Computed values

## Ti2Co4CuRh [P4/mmm], at 10 GPa
PBEsol results
unit-cell parameter a: 3.594 Å
lattice parameter c: 13.87 Å
mass density: 9.234 g/cm³
avg. NN distance r_NN: 2.478 Å
shortest Cu–neighbor distance in the first coordination shell: 2.452 Å
longest Cu bond length in the first coordination shell: 2.541 Å

## Hf3Zr3PtSb2 [P-62m], +2% biaxial strain in the (0001) plane
r2SCAN results
remark: doubtful
elastic strain energy: 12.63 meV per atom

## TiLa3Sb5 [P6_3/mcm, hexagonal]
PBEsol results
remark: doubtful: the k-mesh, or the interpolation on it, may be too coarse
density of states within about 0.4 eV of the Fermi energy: 0.456 states/eV per atom

## ZnBe2PbSe4 [Pm, monoclinic]
r2SCAN results
mean distance between the beryllium site and the 4 closest atoms: 2.331 Å

## La2AlO2 [I4/mmm]
r2SCAN results
formation energy from the elements: -2.42 eV atom⁻¹

## MoTiWS6 [P3m1, trigonal]
rVV10 results
formation energy from the elements: -1.04 eV atom⁻¹

## AlW6Nb [P4/mmm, tetragonal], +0.8% (001) biaxial strain
PBEsol results
density of states within about 0.2 eV of the Fermi energy: 0.756 states/eV per atom
elastic strain energy: 2.160 meV per atom
average in-plane stress (tensile positive): 2.799 GPa

## BiTi2Sc2Sb [Cmmm, orthorhombic]
SG4 results
density of states within about 0.4 eV of the Fermi energy: 1.107 states/eV per atom
energy difference ΔE with respect to the I4mm ordered configuration: 1.917 meV per atom

## Al5RhNi2 [P2, monoclinic]
r2SCAN results
formation energy from the elements: -0.51 eV atom⁻¹

## WCaSe4 [I4_1/a, tetragonal]
evGW@r²SCAN results
calculated band gap E_g: 1.71 eV

## ilmenite-type ZnSiO3 [R-3], -1% biaxial strain in the (10-10) plane
HSE12 results
calculated minimum direct energy gap: 6.823 eV

## PbSiGe6 [I-4, tetragonal], -1.5% (110) biaxial strain
PET-MAD-S 1.6 (machine-learned potential) results
volume per atom: 24.1 A^3/atom

## NbKS2 [P-6m2, hexagonal]
MVS results
remark: doubtful
effective mass of electrons: 0.50 m0

## ZrLi4S4 [I-42m, tetragonal]
DD-RSH-CAM results
calculated minimum direct energy gap: 5.220 eV

## ScBiAg2Se4 [Amm2, orthorhombic]
PBE0 results
energy at which optical absorption first reaches 10 per micrometre: 2.887 eV
reflectivity at 589 nm: 28.77 %
refractive index at 589 nm: 3.314
extinction coefficient at 589 nm: 0.009
refractive index at 193 nm: 1.565
extinction coefficient at 193 nm: 2.079

## CuAlSSe [I212121], +1% biaxial strain in the (010) plane
HSE06 results
calculated band gap E_g: 2.65 eV

## Pd2RuFe [P3m1, trigonal]
r2SCAN results
remark: doubtful
magnetic moment per atom: 0.58 μB per atom

## Al3Ga2BAs6 [Cm, monoclinic]
PET-OMAD-S (machine-learned potential) results
bulk modulus: 72 GPa

## alpha-As, -1.2% (0001) biaxial strain
r²SCAN+D3(BJ) results
volume per atom: 21.6 A^3/atom
experiment: unstrained As (R-3m): volume = 21.53 Å³/atom (diffraction)

## Mn4TaTi3 [Fmmm, orthorhombic]
r2SCAN results
volume per atom: 13.3 A^3/atom

## CuO [P4_2/mmc, tetragonal], +2.25% (110) biaxial strain
optB86b-vdW results
volume per atom: 11.0 A^3/atom
experiment: unstrained CuO (C2/c): volume = 10.11 Å³/atom (diffraction)

## TlAgMnSnI6 [R3]
PBEsol results
largest on-site spin moment: 4.173 Bohr magnetons

## NiAs-type TiTe [P6_3/mmc, hexagonal]
LDA results
lowest zone-center optical phonon frequency (negative if imaginary): 133.0 cm^-1

## Pt3IrW4 [Fmm2, orthorhombic], +1.6% uniaxial strain parallel to [010]
BEEF-vdW results
calculated band gap E_g: 0.00 eV